PBEsol predicts that Zr₃TiPd₄Sn₄ [P4̄3m, #215] has a direction-averaged hole mass m_h (harmonic mean) of 0.666 m0, a G_VRH of 59.15 GPa, a modulus of elasticity (Hill average) of 154.4 GPa, a highest phonon frequency at q = 0 for the cell used in the calculation of 221.0 cm-1, an excess enthalpy over a mechanical mixture of F4̄3m TiPdSn and F4̄3m ZrPdSn of 9.030 meV atom⁻¹ and an isotropic Poisson ratio (VRH) of 0.305.

rev-vdW-DF2 predicts that a sheet of MgPbO2 [P4mm] (1 layer) (remark: doubtful) has an electron affinity (EA) of 2.4 eV.

PET-OMat-S (machine-learned potential) gives Hf₃ZrPt₄Ge₄ [P4̄3m, #215] a heat of formation of -1.0 eV/atom.

LDA gives W2HfSnS8 [Pmm2] a cell volume per atom of 19 Å³ per atom.

LDA predicts that the (001) surface of Ta2NbSi6 [C222] (19.7 Å film) has a workfunction of 4.3 eV.

PBEsol predicts that Si₃C [P3m1, #156] has a unit cell dimension a of 3.368 Å and a cell length c of 5.903 Å.

PET-OMAD-S (machine-learned potential) gives ScTlSe₂ [R3̄m, #166] a heat of formation of -1.2 eV/atom.

PBE gives Lu₃ScOs₈ [P3m1, #156] an electronic density of states near the Fermi level (within about 0.4 eV) of 0.925 states/eV per atom and an excess enthalpy over a mechanical mixture of P63/mmc LuOs₂ and P63/mmc ScOs₂ of 0.941 meV atom⁻¹.

r²SCAN+D3(BJ)-ATM+SOC predicts that a neutral Li interstitial in NbW3S8 [Pmm2] (24-atom cell) has an electronic density of states near the Fermi level (within about 0.4 eV) of 0.124 states/eV per atom.

EAM (force field) predicts that the (111) surface of fcc Ni (8.0 Å thick) has a specific surface energy of 1.4 J m⁻². As measured, Ni (Fm-3m) has a mean surface energy of 2.28 J/m² (solid-vapor surface).

PBEsol predicts that rocksalt SnSe [Fm3̄m, #225] has a cell volume per atom of 26 Å³ per atom. Experiment gives it a volume of 27.27 Å³/atom (diffraction).

LDA predicts that the (010) surface of Sc₂AlIn₃N₆ [C2/m, #12] (4.8 Å thick) has a workfunction of 3.9 eV.

rev-vdW-DF2 gives the (11-20) surface of ZrRuN2 [R-3m] (4.9 Å film) a workfunction of 4.4 eV.

PBE predicts that CaZn₂Si₂ [Imm2, #44] has an electronic density of states near the Fermi level (within about 0.2 eV) of 0.247 states/eV per atom.

PBEsol gives neutral V(N) in Ge₃N₄ [I4̄3d, #220] (28-site supercell) (remark: doubtful) a calculated max. energy gap near E_F of 0.886 eV.

PBE0@PBE gives a 2D slab of BiInI₂Br₄ [P1, #1] (N = 2 layers) an electron affinity (EA) of 4.0 eV.

PW91 predicts that GeSn₂SiO₈ [Pmmm, #47] (remark: doubtful: it includes the strain energy of another functional's geometry) has a heat of formation of -1.8 eV/atom.

LDA predicts that a sheet of CaNiPI [R3m] (1 layer) has a heat of formation of -0.8 eV/atom.

PBEsol predicts that the (100) surface of Co₄Pt₂Ni [C2/m, #12] (8.5 Å thick) has a specific surface energy of 2.4 J m⁻².

PW91 gives a 2D slab of YInSSe₂ (remark: doubtful) an electron affinity (EA) of 5.3 eV.

PET-OMAD-S (machine-learned potential) gives a neutral C interstitial in Nb3Ir [Pm-3n] (32-atom cell, Nb-rich) a ΔE_f of 1.6 eV.

PBE+D3(BJ) gives a 2D slab of Bi₅SbSeTe₈ an electron affinity (EA) of 4.4 eV.

PW91 gives the (001) surface of beta-MnO2 [P42/mnm] (7.1 Å film) (remark: not the ground state; doubtful: it includes the strain energy of another functional's geometry) a specific surface energy of 1.9 J m⁻².

PBEsol gives the (010) surface of ordered Hf₀.₅Zr₀.₅Se₂ [P2₁/m, #11] (4.0 Å thick) (remark: doubtful: it includes the strain energy of another functional's geometry) a specific surface energy of 0.5 J m⁻².

PBEsol gives the (11-20) surface of Ge4Si3C [R3m] (3.7 Å film) an ionisation energy of 4.9 eV.

HSE06@PBE predicts that the (100) surface of Pb₂Be₂MgS₅ [C2/m, #12] (19.3 Å thick) has an ionisation energy of 5.8 eV.

HSE06+D3(BJ) gives the (11-20) surface of 9R-ZnS [R3m] (3.7 Å film) an electron affinity (EA) of 2.6 eV. Experiment gives ZnS (phase not stated) an electron affinity of 3.9 eV (300 K).

PBE gives neutral Fᵢ in ordered Ge₀.₅Si₀.₅O₂ [Cmmm, #65] (24-site supercell) a calculated max. energy gap near E_F of 1.573 eV and a calculated energy gap between occupied and unoccupied states of 1.270 eV.

PBE gives the (001) surface of W₂MoSi₆ [C222, #21] (6.6 Å thick) (remark: doubtful: it includes the strain energy of another functional's geometry) a specific surface energy of 2.1 J m⁻².

PBE gives Li4BrCl3 [Pm-3m] a cell volume per atom of 18 Å³ per atom.

PBE+D3(BJ) predicts that neutral Cuᵢ in ordered W₀.₅Mo₀.₅S₂ [P6̄m2, #187] (biaxially strained by +3% in the (0001) plane, supercell of 24 atoms, pure-element chemical potentials) has a ΔE_f of 1.4 eV.

PBEsol gives Pb substituting for Li (site 1 of 2) in Li2TaNbO6 [R3] (1 in 8) a unit cell dimension a of 5.283 Å, a cell length c of 13.76 Å, a ⟨d⟩ from the doped site to its 6 NNs of 2.501 Å and a change in average atomic volume of 5.676 %.